Computed values

YTaO4 in Cmmm / optB88-vdW / volume: 13.4 Å³ per atom [expt.: YTaO4 (P2/c): volume 12.22 Å³/atom (diffraction)]
Cs2Ca2Cl3Br3 in Pmm2 / PET-MAD-S 1.6+D3(BJ) (machine-learned potential) (remark: without LO-TO splitting) / highest zone-center phonon frequency: 278 cm⁻¹
Co2Al3 in R-3m, no. 166 / DFT-PBEsol / formation energy: -0.23 eV per atom
CsCl-type TlBr in Pm-3m / DFT-HSE06 / theoretical band gap: 2.72 eV [expt.: band gap 2.68 eV (CsCl type, indirect)]
Ga3Al3NSb5 in P3m1, no. 156 / HSEsol / theoretical band gap: 0.00 eV
rock-salt ZrP / DFT-PBEsol / volume: 17.9 Å³ per atom [expt.: volume 18.30 Å³/atom (diffraction)]
Mg2TlInH6 in P4/mmm, +3.6% biaxial strain in the (100) plane, other dimensions held / DFT-PBE / mean distance to the nearest neighbour: 2.212 Å / shortest distance from In to its first shell of neighbours: 2.874 Å / longest distance from In to its first shell of neighbours: 2.926 Å
α-MgH2 in P42/mnm, no. 136 / PBE0@PBE / theoretical smallest direct gap: 6.521 eV
TaWMo2P4 in Amm2, no. 38 / DFT-r2SCAN / formation energy: -0.70 eV per atom
Mo6Al7 in R-3m, no. 166, [11-20] axis strained uniaxially by +0.8% / DFT-PBEsol / volume: 14.7 Å³ per atom
ordered GaSe0.75S0.25 in P3m1, no. 156, [1-100] axis strained uniaxially by +2% / PBE+D3(BJ) / mean electron effective mass: 0.12 electron masses
SnSc2Te4, nanosheet / DFT-r2SCAN / ionization potential: 5.33 eV
ZnS in P3m1, no. 156, [0001] axis strained uniaxially by -3.6% / DFT-PBEsol / mean electron effective mass: 0.17 electron masses [expt.: unstrained ZnS (hexagonal (C6v)): electron mass 0.28 m_e (single crystal)]
Ta2MoCo9 in R3m, no. 160 / WC (remark: doubtful: it includes the strain energy of another functional's geometry) / formation energy: -0.21 eV per atom
ordered SrZr0.5Ti0.5O3 in Amm2, no. 38, under 6 GPa pressure / SevenNet-l3i5+D3(BJ) (machine-learned potential) / volume: 13.0 Å³ per atom
dolomite-type CaB2SnO6, under 3 GPa pressure / PBE0@PBE / theoretical band gap: 6.77 eV
ordered Hf0.25Zr0.75O2 in P1, no. 1 / PBE0@PBE / theoretical smallest direct gap: 6.401 eV
Ga2PN in P-4m2, no. 115 / DFT-PBE / volume: 15.8 Å³ per atom
zinc-blende ScN in F-43m, no. 216 / PET-MAD-S 1.6 (machine-learned potential) / volume: 14.4 Å³ per atom [expt.: ScN (Fm-3m): volume 11.39 Å³/atom (diffraction)]
ordered InP0.4As0.6 in R3m, no. 160 / PET-OMAD-S (machine-learned potential) / volume: 27.1 Å³ per atom
GeNb3C3Sn in Pm / PET-MAD-S 1.6 (machine-learned potential) / bulk modulus: 103 GPa
orthorhombic MgSiN2 in Pna21, no. 33, biaxially strained by -1.2% in the (010) plane / PBE+D3(BJ) / energy relative to the unstrained cell: 2.718 meV/atom / mean in-plane stress, positive in tension: -3.229 GPa
Sn2NO in R-3m, no. 166 / SevenNet-0 (machine-learned potential) / lowest optical phonon at the zone centre (negative if imaginary): -216.3 cm⁻¹
Ti3Mo3Ge5 in Cm, no. 8 / DFT (LDA) / formation energy: -0.01 eV per atom